Calculated properties

PBE+D3 predicts that Au2Ba (space group #191) has a V/N of 27.7 Å³ per atom. Measurements on Au2Ba (P6/mmm) find a volume of 27.44 Å³/atom (diffraction). PBE+U predicts that V3NiSrO8 (space group #166) has a largest local spin magnetic moment μ_spin of 1.770 μB. SevenNet-0 (machine-learned potential) gives Ni2Zr3CoSi3 (space group #156) (remark: doubtful: it relaxed to a cell whose proportions differ from the given one's by over 8%) a formation energy per atom of -0.50 eV atom⁻¹. SevenNet-0 (machine-learned potential) gives MnS (space group R-3m) (-3.6% biaxial strain in the (0001) plane) a V/N of 16.0 Å³ per atom. Measurements on unstrained MnS (F-43m) find a volume of 21.95 Å³/atom (diffraction). PBE predicts that Cu7Ni (space group #65) (at 4 GPa) has a near-Fermi-level density of states (DOS, window half-width ≈ 0.2 eV) of 0.372 states/eV per atom. GFN1-xTB (tight binding) predicts that diamond (carbon) (-3% biaxial strain in the (001) plane) has a hole conductivity effective mass (directional harmonic mean) of 0.398 m_0, an E(ε) − E(0) of 39.79 meV/atom and a mean in-plane normal stress in the tension-positive convention of -39.88 GPa. Experiment gives C (diamond, Fd-3m) a hole mass of 1.1 m_e (single crystal, effective mass from Hall data, natural p-type, Hall measurements). PBEsol predicts that CdZn2O3 (space group P63mc) (+1.6% uniaxial strain along [0001]) (remark: without LO-TO splitting) has a top zone-centre optical mode of 557 cm-1. LDA gives ZnMgO2 (space group #166) a calculated lowest direct bandgap of 3.237 eV. Experiment gives ZnMgO2 (alloy, P63mc) a band gap of 4.5 eV (film). PBE gives GaSb (gallium antimonide) a shear modulus (VRH average) of 28.87 GPa, an E_VRH of 71.55 GPa, a second-order elastic constant C11 of 73.17 GPa, a second-order elastic constant C12 of 32.04 GPa, a second-order elastic constant C44 of 36.23 GPa and a Poisson's ratio ν_H in the Hill approximation of 0.239. Measurements on it find a shear modulus of 34.2 GPa (isotropic average of measured elastic constants), a Young's modulus of 85 GPa (polycrystal, 298 K), a C11 of 88.87 GPa (single crystal, 293 K, ultrasonic), a C12 of 40.3 GPa (at 298 K, from ultrasonic wave velocities), a C44 of 43.3 GPa (cubic, 298 K) and a Poisson's ratio of 0.3 (sphalerite). PBEsol gives LiFePO4 (space group Pnma) (+1% biaxial strain in the (001) plane, other dimensions held) a largest local spin magnetic moment μ_spin of 3.588 μB, an E(ε) − E(0) of 1.152 meV/atom and a mean in-plane normal stress in the tension-positive convention of 2.345 GPa. As measured, unstrained LiFePO4 (olivine, orthorhombic, Pnma) has an ordered moment of 4.09 μB (for Fe, quoted from earlier work). PET-OMat-S (machine-learned potential) predicts that GeSi4 (space group #166) (+1.8% shear strain between [11-20] and [1-100]) has an E(ε) − E(0) of 1.330 meV/atom and a shear stress component of 1.117 GPa. r²SCAN+D3(BJ) gives Al2ZnGeO6 (space group #187) a calculated energy gap of 0.00 eV.